Q: What does PBE+D3(BJ) give for Cd1 Mg1 O4 Sn2 in Pm, monoclinic?
A: The hole effective mass (harmonic mean over directions) is 1.169 m_0.

Task: estimate the BLYP result for C1 Ru1 Zr1 in P-62m, hexagonal (+2.4% equibiaxial strain in (11-20)) (remark: doubtful).
Answer: energy relative to the unstrained structure 17.00 meV atom⁻¹

Task: estimate the EAM (force field) result for NiAgCu2 in P2 (+3% biaxial strain in the (001) plane).
Answer: energy relative to the unstrained structure 11.77 meV atom⁻¹ and mean in-plane normal stress in the tension-positive convention 4.338 GPa

Q: What does r2SCAN+rVV10 give for a 2D sheet of Ge2 Se1 Te1?
A: The hole effective mass (harmonic mean over directions) is 0.141 m_0.

Task: estimate the PBE result for Ba2 O6 Ti1 Zr1 in P4/mmm, tetragonal (+2% equibiaxial strain in (100)).
Answer: cell volume per atom 14.5 Å^3/atom

Task: estimate the CHGNet 0.3.0 (machine-learned potential) result for CoZnOSe in P3m1 (remark: without LO-TO splitting).
Answer: top zone-centre optical mode 342 cm^-1

Q: What does LAK give for δ′-NbN?
A: The cell volume per atom is 11.0 Å^3/atom.
As measured, it has a volume of 10.55 Å³/atom (diffraction).

Q: What does PBEsol give for B2 Co1 Fe1 in P21/m, monoclinic (biaxially strained by +2.4% in the (010) plane, cell otherwise fixed) (remark: doubtful: the average over energy may be far from the value at the Fermi level itself, and can even change the other way)?
A: The mean density of states in a window of roughly ±0.2 eV centred on E_F is 0.507 states/eV per atom.